Simulation summary

With r²SCAN, we obtain for Fr6Te2SeS (space group P3) a static permittivity of 7.9.

Calculations on Cu₂In (space group No. 63) (under 8 GPa) with PET-MAD-S 1.6 (machine-learned potential) yield a lowest optical phonon at the zone centre (negative if imaginary) of 90.78 cm⁻¹.

Calculations on CaVZnF6 (space group P312) (+3.6% biaxial strain in the (0001) plane) with HSE06 yield a volume of 13.7 Å³/atom.

Calculations on WMo₂S₅Se (space group No. 156) with HSE06+D3(BJ) yield a volume of 17.0 Å³/atom.

With r²SCAN, we obtain for InGaAl₂N₄ (space group No. 166) (uniaxially strained by -3% along [0001]) (remark: without LO-TO splitting) a top optical phonon of 767 cm-1.

As measured, BS (rhombohedral layered r-BS, R-3m) has a band gap of 3.1 eV (powder, 300 K, UV-visible absorption spectroscopy). Calculations on BS (space group Fmm2) with HSE06+D3(BJ) yield a calculated band gap of 2.95 eV.

Calculations on TiMoSi₃C₅ (space group No. 156) (+1% isotropic strain within the (0001) plane) with WC yield a calculated band gap of 0.00 eV.

With r2SCAN+D3(BJ)-ATM, we obtain for K₂Li₂TiSe₄ (space group No. 21) a lowest optical phonon at the zone centre (negative if imaginary) of 36.73 cm⁻¹, a mean electronic relative permittivity of 4.117 and a long-wavelength refractive index (mean over directions) of 2.029.